| formula | symmetry | case | theory | remark | result | experiment |
|---|---|---|---|---|---|---|
| ordered CdS0.5Se0.5 | P3m1 | +0.5% (0001) biaxial strain | HSE06@PBE | - | theoretical band-gap energy 1.5 eV | - |
| FeCo6Pt | P4/mmm | -0.75% (110) biaxial strain | DFT-PBEsol | - | lattice constant a 3.557 Å; lattice constant c 7.055 Å; ρ 11.24 g cm⁻³; avg. NN distance rNN 2.472 Å; shortest Pt–X distance (X in the first shell) 2.499 Å; longest Pt bond length in the first coordination shell 2.547 Å | - |
| NaLaHf2O6 | I-42m | - | HSE06@PBE | - | theoretical Eg (direct) 6.026 eV | - |
| CoAl5 | R-3c | - | MACE-MPA-0 (machine-learned potential) | - | single-crystal elastic constant C44 28.83 GPa | - |
| Rb2TeCl6 | Fm-3m | - | DFT-PBEsol | - | mean atomic volume 30 Å^3/atom | volume = 29.77 Å³/atom (diffraction) |
| Si7C3 | R3m | -0.75% (0001) biaxial strain | BLYP | doubtful | energy relative to the unstrained structure 0.899 meV/atom | - |
| ordered W0.75Mo0.25Si2 | Cmmm | +0.5% (100) biaxial strain | DFT-r2SCAN | doubtful: the average over energy may be far from the value at the Fermi level itself, and can even change the other way | average DOS within approximately ±0.4 eV of the Fermi level 0.095 states/eV per atom | - |
| ZrTiSn2S8 | C2/m | (001) in-plane biaxial strain of -3.6%, no out-of-plane cell relaxation | DFT-r2SCAN | - | avg. NN distance rNN 2.474 Å; shortest Sn–X distance (X in the first shell) 2.506 Å; longest Sn bond length in the first coordination shell 2.579 Å | - |
| TiGeO4 | P2_1/c | -4.5% uniaxial deformation along [100], cell otherwise fixed | DFT-PBEsol | - | energy relative to the unstrained structure 25.25 meV/atom; uniaxial normal stress (compression negative) -17.65 GPa | - |
| cubic BaZrO3 | Pm-3m | -1% uniaxial strain along [111] | PET-OMat-S (machine-learned potential) | - | mean atomic volume 15 Å^3/atom | unstrained BaZrO3 (Pm-3m): volume = 14.73 Å³/atom (diffraction) |
| ordered Hf0.75Zr0.25O2 | P-42m | - | SevenNet-l3i5 (machine-learned potential) | - | mean atomic volume 11 Å^3/atom | - |
| Cd2CrMoO8 | I-4m2 | - | MACE-MPA-0 (machine-learned potential) | - | lowest zone-center optical phonon frequency (negative if imaginary) -32.89 cm⁻¹ | - |
| PtIrSi | F-43m | on the lattice of PtNiSi | DFT-PBEsol | - | average DOS within approximately ±0.2 eV of the Fermi level 0.275 states/eV per atom; ⟨vF⟩ 10.99 10⁵ m/s | - |
| alpha-gallium(III) phosphate | - | ε_[11-20] = -1%, uniaxial | DFT-PBE | - | lattice constant a 5.006 Å; lattice constant c 11.28 Å; ρ 3.373 g cm⁻³; avg. NN distance rNN 1.596 Å; shortest O–X distance (X in the first shell) 1.546 Å; longest O bond length in the first coordination shell 1.547 Å | unstrained GaPO4 (P3121): density = 3570 kg/m³; unstrained GaPO4 (α-quartz structure, P3121): a = 4.874, c = 11.033 Å (173 K, diffraction) |
| Sn2Ge2Se3Te | Pm | - | GLLB-SC | - | theoretical Eg (direct) 0.936 eV | - |
| 1T-TiSe2 | P-3m1 | -1.2% biaxial strain in the (0001) plane | DFT (LDA) | without LO-TO splitting | highest-frequency Γ mode without LO–TO splitting 322 cm⁻¹ | - |
| SnSi2 | P-3m1 | - | DFT-PBEsol | - | mean atomic volume 24 Å^3/atom | - |
| gamma-tin difluoride | - | - | PBE0@PBE | - | theoretical band-gap energy 4.8 eV | - |
| In2GaPAs2 | Cm | - | HSE06+D4 | - | theoretical Eg (direct) 0.994 eV | - |
| digallium trisulfide | R-3c | +3.6% (0001) biaxial strain | DFT-PBE | - | energy relative to the unstrained structure 24.64 meV/atom; mean biaxial stress (tension positive) 5.625 GPa | - |
| Mo3Si5C8 | P3m1 | +1.5% biaxial strain in the (0001) plane | DFT-r2SCAN | - | mean atomic volume 12 Å^3/atom | - |
| Mo4S7Se | P3m1 | -1.5% biaxial strain in the (0001) plane | PBE+D3(BJ) | - | mean atomic volume 17 Å^3/atom | - |
| TaNbAsP | Imm2 | +1% biaxial strain in the (100) plane | DFT (LDA) | - | theoretical band-gap energy 0.0 eV | - |
| ordered Ga0.5Al0.5 | C2/m | +3% (001) biaxial strain | DFT-PBE | - | ⟨vF⟩ 13.02 10⁵ m/s | - |
| β′-AgZn | Pm-3m | -1% uniaxial strain along [111] | DFT (LDA) | - | mean atomic volume 15 Å^3/atom | unstrained AgZn (Pm-3m): volume = 15.72 Å³/atom (diffraction) |
| CoPt3Ni2 | C2/m | +1.5% (001) biaxial strain | EAM (force field) | - | energy relative to the unstrained structure 3.790 meV/atom; mean biaxial stress (tension positive) 3.139 GPa | - |
| Ga3As2Sb | Pm | - | PBE+D3(BJ) | doubtful: it includes the strain energy of another functional's geometry | ΔEf -0.2 eV atom⁻¹ | - |
| GeCrTe3 | - | two-dimensional (2D) nanosheet | DFT-HSE06 | - | ionisation energy 5.2 eV | - |
| SnSi2Ge3 | P3m1 | -1.6% (11-20) biaxial strain | PET-OMat-S (machine-learned potential) | - | mean atomic volume 24 Å^3/atom | - |
| ordered CdSe0.2Te0.8 | R3m | -3.6% (0001) biaxial strain | optB88-vdW | doubtful: the gap is so narrow that the bands may be inverted | electron effective mass m* 0.05 m_e | - |
| HfZrIr6B | P4mm | - | vdW-DF-cx | doubtful: it includes the strain energy of another functional's geometry | ΔEf -0.8 eV atom⁻¹ | - |
| In2Ga2Se3Te | P3m1 | -0.8% (0001) biaxial strain | r²SCAN+D3(BJ) | - | lattice constant a 3.935 Å; lattice constant c 16.83 Å; ρ 5.397 g cm⁻³; avg. NN distance rNN 2.592 Å; shortest Se–X distance (X in the first shell) 2.519 Å; longest Se bond length in the first coordination shell 2.624 Å | - |